HISS predicts that Ta3Ru (P4/mmm) has an average volume per atom of 16.7 Å³ per atom.
BEEF-vdW gives KYIn2Cl6 (R3) an average volume per atom of 34.9 Å³ per atom.
r²SCAN gives Pt2Zn2Sn (P-3m1) an average volume per atom of 17.7 Å³ per atom.
MACE-MPA-0 (machine-learned potential) predicts that Ag4SrAs2 (R-3m) has an average volume per atom of 21.5 Å³ per atom.
GGA-PBEsol predicts that rock-salt potassium fluoride ((111) biaxial strain, ε = +1.6%) has an average volume per atom of 19.0 Å³ per atom. Experiment gives unstrained KF (Fm-3m) a volume of 19.11 Å³/atom (diffraction).
PET-OMat-S (machine-learned potential) gives Co2Sn3Pb (Fmm2) (under 8 GPa) an average volume per atom of 17.9 Å³ per atom.
SG4 predicts that LuCuSnS3 (P2_1/m) has an average volume per atom of 19.6 Å³ per atom.
SevenNet-0 (machine-learned potential) predicts that AgZn2BO4 (I-42m) has an average volume per atom of 10.9 Å³ per atom.
r²SCAN gives Ta (elemental tantalum) (Im-3m) (+1% uniaxial deformation along [001]) an average volume per atom of 18.1 Å³ per atom. As measured, unstrained Ta (Im-3m) has a volume of 18.01 Å³/atom (diffraction).
r²SCAN predicts that Sr2AlBiO6 (I4/m) has an average volume per atom of 12.5 Å³ per atom.
GGA-PBEsol gives NiCo (Pm-3m) an average volume per atom of 10.6 Å³ per atom.
HSEsol gives InNiBi (F-43m) an average volume per atom of 20.8 Å³ per atom.
r²SCAN predicts that Ba2PdCuP2 (P-6m2) has an average volume per atom of 23.9 Å³ per atom.
r²SCAN predicts that Mg2Cd2Se2TeS (P1) has an average volume per atom of 28.2 Å³ per atom.
r²SCAN predicts that NaRhF6 (R-3) ((0001) biaxial strain, ε = -2.4%) has an average volume per atom of 13.7 Å³ per atom.
r2SCAN+SOC predicts that orthorhombic perovskite lanthanum scandium oxide ((001) biaxial strain, ε = +0.8%) has an average volume per atom of 13.4 Å³ per atom. When unstrained LaScO3 (Pnma) is measured, the volume is 13.31 Å³/atom (diffraction).
WC gives ZnHgTe2 (P3m1) ((11-20) biaxial strain, ε = +1.5%) an average volume per atom of 32.4 Å³ per atom.
rSCAN gives ScMoSnN (P-6m2) an average volume per atom of 15.5 Å³ per atom.
HSE gives BaCa3Zn4Ge4 (C2/m) an average volume per atom of 23.6 Å³ per atom.
GGA-PBEsol predicts that ZnHgSe2 (P-4m2) has an average volume per atom of 25.5 Å³ per atom.
rev-vdW-DF2 gives LaPdSi (I41md) an average volume per atom of 22.2 Å³ per atom.
HISS+SOC gives W2Mo2Si7Ge (I4mm) (under 4.5 GPa) an average volume per atom of 13.1 Å³ per atom.
optB88-vdW predicts that HfPt3S8 (P-3m1) ((0001) biaxial strain, ε = -1.5%) has an average volume per atom of 19.8 Å³ per atom.
GGA-PBEsol predicts that HfAu2 (I4/mmm) has an average volume per atom of 18.0 Å³ per atom.